Calculated properties

PET-OMat-S (machine-learned potential) gives monoclinic ordered Ga0.25Al0.75As0.5P0.25Sb0.25 (Cm) a compression modulus of 63 GPa.

r2SCAN meta-GGA gives rhombohedral ordered Mg0.5Zn0.5S0.5Se0.5 (R3m) (at a pressure of 0.5 GPa) (remark: without LO-TO splitting) an ω_max(Γ) of 391 cm^-1.

optB88-vdW predicts that Ag4InSn3Sb4 (Pm) (remark: doubtful: it includes the strain energy of another functional's geometry) has an energy of mixing ΔE_mix (reference states: AgInSb and AgSnSb, both in space group Ima2) of 0.295 meV per atom.

r2SCAN meta-GGA predicts that rhombohedral ZrMgN2 (R-3m) (-2% biaxial strain parallel to (0001)) (remark: without LO-TO splitting) has an ω_max(Γ) of 666 cm^-1.

r2SCAN meta-GGA gives tetragonal TaCaGe (P4/nmm) an electrical resistivity at 300 K of 41 μΩ-cm.

r2SCAN meta-GGA gives hexagonal In2AlP3 (P6322) a formation energy from the elements of -0.1 eV/atom.

DFT-LDA gives rhombohedral ScRb3Cl6 (R-3) a highest zone-center phonon frequency of the computed cell of 307.5 cm^-1.

HSE06 hybrid DFT gives TaZrCN (Pmm2) (remark: without LO-TO splitting) an ω_max(Γ) of 766 cm^-1.

PBEsol0 predicts that B1 CaO (-2% biaxial strain parallel to (110)) has a theoretical minimum direct energy gap of 6.272 eV, an E_strained − E_unstrained of 9.414 meV per atom and a mean in-plane stress (negative in compression) of -5.591 GPa. As measured, unstrained CaO (NaCl type, Fm-3m) has a smallest direct gap of 6.88 eV (single crystal, 2 K, direct gap at X point).

DFT (PBEsol) gives fluorite-type LaH2 (Fm-3m) a V/N of 15 Å³/atom. Experiment gives LaH2 (Fm-3m) a volume of 15.17 Å³/atom (diffraction).

r²SCAN+SOC gives rhombohedral WCsBr6 (R-3m) (+4.5% biaxial strain parallel to (0001)) an average DOS within approximately ±0.2 eV of the Fermi level of 1.145 states/eV per atom, an E_strained − E_unstrained of 7.274 meV per atom and a mean in-plane stress (negative in compression) of 0.571 GPa.

DFT (PBEsol) predicts that monoclinic Al2B4As3P3 (Cm) (remark: doubtful: it relaxed to a cell whose proportions differ from the given one's by over 8%) has an average DOS within approximately ±0.4 eV of the Fermi level of 0.094 states/eV per atom and an energy of mixing ΔE_mix (reference states: AlB2As3 and AlB2P3, both in space group P3m1) of 6.733 meV per atom.

HSE06 hybrid DFT gives InNbO4 (P21/c) a theoretical band gap of 3.5 eV.

r2SCAN meta-GGA predicts that orthorhombic MgCaSi (Pnma) has a V/N of 23 Å³/atom. Measurements on it find a volume of 22.93 Å³/atom (296 K, diffraction).

r2SCAN meta-GGA gives monoclinic ordered BeHg2Te0.5Se2.5 (Cm) (remark: without LO-TO splitting) an ω_max(Γ) of 481 cm^-1.

DFT (PBEsol) gives monoclinic SiO2 (C2) (-0.8% biaxial strain parallel to (010)) a V/N of 15 Å³/atom. Measurements on unstrained SiO2 (P3221) find a volume of 12.56 Å³/atom (diffraction).

rev-vdW-DF2 predicts that Ti2Mo2GeSi (P4mm) (remark: doubtful: it includes the strain energy of another functional's geometry) has a formation energy from the elements of -0.4 eV/atom.

DFT (PBEsol) predicts that orthorhombic CoScC2 (Amm2) (remark: without LO-TO splitting) has an ω_max(Γ) of 1364 cm^-1.

CHGNet 0.3.0 (machine-learned potential) predicts that Ti4Cr (I4/m) (-3% biaxial strain in the (001) plane) has a lowest zone-centre optic mode frequency (negative when imaginary) of 84.33 cm^-1.

DFT (PBEsol) gives half-Heusler NiTiSb an electrical resistivity at 300 K of 52 μΩ-cm.

DFT (PBEsol) predicts that SnSi2Ge3 (P3m1) (-0.5% biaxial strain in the (0001) plane) has an average DOS within approximately ±0.2 eV of the Fermi level of 0.100 states/eV per atom, an E_strained − E_unstrained of 0.679 meV per atom and a mean in-plane stress (negative in compression) of -0.759 GPa.

r2SCAN meta-GGA predicts that rhombohedral SbP3 (R3) has a theoretical minimum direct energy gap of 1.093 eV.

r²SCAN+D3(BJ) gives monoclinic AuAgCl4 (C2/c) (+1% biaxial strain parallel to (001)) a V/N of 24 Å³/atom. When unstrained AuAgCl4 (C2/c) is measured, the volume is 24.88 Å³/atom (diffraction).

DFT (PBEsol) predicts that hexagonal VTaN2 (P-6) has a C33 of 683.1 GPa, a C44 of 184.4 GPa, a νH of 0.261, a vL (polycrystal) of 7.309 km s⁻¹, an aggregate shear-wave velocity VS of 4.159 km s⁻¹ and a Debye temperature from elastic constants of 632.6 K.

PET-MAD-S 1.6 (machine-learned potential) gives monoclinic AuCsF5 (C2/m) a compression modulus of 23 GPa.

rVV10 gives orthorhombic Mo2TiVTe8 (Pmm2) (remark: without LO-TO splitting) an ω_max(Γ) of 267 cm^-1.

PET-OMat-S (machine-learned potential) gives tetragonal Cu2Nb (I4/mmm) a formation energy from the elements of 0.1 eV/atom.

PET-MAD-S 1.6 (machine-learned potential) predicts that triclinic LuCs3BrCl5 (P1) (remark: without LO-TO splitting) has an ω_max(Γ) of 255 cm^-1.

r2SCAN meta-GGA predicts that tetragonal SnCuLiMgS4 (I-4) (+1% biaxial strain parallel to (001)) has an E_strained − E_unstrained of 0.837 meV per atom and a mean in-plane stress (negative in compression) of 0.619 GPa.

B1WC predicts that tetragonal AlAgSiS4 (I-4) has a theoretical minimum direct energy gap of 4.269 eV.

HSE06 hybrid DFT predicts that chalcopyrite ZnSiP2 (I-42d) (-2% uniaxial strain along [110]) has a V/N of 19 Å³/atom.

PET-MAD-S 1.6+D3(BJ) (machine-learned potential) gives Na3TiF7 (R3m) a V/N of 12 Å³/atom.